Simulation summary

When Al_Ti (site 1 of 2) in Ti5SiN8 [I-4, no. 82] (1 in every 10 substituted) is calculated with r²SCAN, the unit-cell edge length a is 6.991 angstrom, the c-axis lattice parameter is 6.897 angstrom, the mean dopant–neighbour distance over the 4 closest atoms is 1.866 angstrom and the change in average atomic volume is -0.895 %.

When Ni substituting for Co in CoWP [Pnma] (1 in 8) is calculated with GGA-PBE, the unit-cell edge length a is 5.785 angstrom, the unit-cell parameter b is 3.755 angstrom, the c-axis lattice parameter is 6.764 angstrom, the mean dopant–neighbour distance over the 4 closest atoms is 2.292 angstrom and the change in average atomic volume is 0.250 %.

Measurements on NaCrO2 (R-3m) find a = 2.972, c = 15.965 Å (O3-type layered, 300 K, hexagonal setting, synchrotron powder XRD). When O3-NaCrO2 [R-3m] is calculated with GGA-PBEsol (remark: not the ground state), the unit-cell edge length a is 2.987 angstrom and the c-axis lattice parameter is 15.81 angstrom.

We ran GGA-PBEsol on Ti_Sc in ordered Sc0.5Ga0.5N [R-3m, no. 166] (1 in every 7 substituted) and found that its unit-cell edge length a is 3.085 angstrom, its c-axis lattice parameter is 14.78 angstrom, its mean dopant–neighbour distance over the 6 closest atoms is 2.128 angstrom and its change in average atomic volume is -1.118 %.

We ran GGA-PBE on S substituting for F in LiF2H [R-3m] (1 in 16) and found that its unit-cell edge length a is 3.113 angstrom, its c-axis lattice parameter is 13.61 angstrom, its avg. dopant–NN distance is 1.449 angstrom and its change in average atomic volume is 7.857 %.

We ran r²SCAN on Pb_Al (site 1 of 2) in InGaAlAs3 [Pm, no. 6] (1 in every 4 substituted) and found that its unit-cell edge length a is 7.212 angstrom, its unit-cell parameter b is 4.171 angstrom, its c-axis lattice parameter is 10.16 angstrom, its mean dopant–neighbour distance over the 4 closest atoms is 2.762 angstrom and its change in average atomic volume is 3.705 %.

We ran PBE+D3(BJ) on TiVTe4 [P2/m, no. 10] and found that its unit-cell edge length a is 6.334 angstrom, its unit-cell parameter b is 3.644 angstrom, its c-axis lattice parameter is 6.340 angstrom, its calculated density is 6.912 g cm⁻³, its mean nearest-neighbour distance is 2.708 angstrom and its lattice parameter β (conventional cell) is 90.21 °.

We ran GGA-PBEsol on Ga_Si in TaSiAs [P4/nmm, no. 129] (1 in every 8 substituted) and found that its unit-cell edge length a is 3.484 angstrom, its c-axis lattice parameter is 7.871 angstrom, its mean dopant–neighbour distance over the 8 closest atoms is 2.577 angstrom and its change in average atomic volume is 0.481 %.

When RbLaSn2O6 [P4/mmm] is calculated with GGA-PBE, the unit-cell edge length a is 4.122 angstrom, the c-axis lattice parameter is 8.282 angstrom, the calculated density is 6.581 g cm⁻³, the mean nearest-neighbour distance is 2.222 angstrom and the mean interatomic distance between rubidium and its 12 nearest neighbouring atoms is 3.067 angstrom.

We ran GGA-PBE on Fe_Zn in wurtzite zinc selenide (12.5% Fe doping, +2% biaxial strain in the (0001) plane) and found that its unit-cell edge length a is 4.131 angstrom, its c-axis lattice parameter is 6.564 angstrom, its mean dopant–neighbour distance over the 4 closest atoms is 2.482 angstrom and its change in average atomic volume is -0.235 %.

We ran GGA-PBEsol on I substituting for Se in a sheet of HfSSe (1 in 12) and found that its unit-cell edge length a is 3.654 angstrom, its geometric thickness (center to center of the outermost atoms) is 3.379 angstrom, its mean dopant–neighbour distance over the 3 closest atoms is 2.984 angstrom and its relative variation of the area per atom is -0.040 %.

We ran GGA-PBE on MoCoGe [P31m, no. 157] and found that its unit-cell edge length a is 6.089 angstrom and its c-axis lattice parameter is 3.821 angstrom.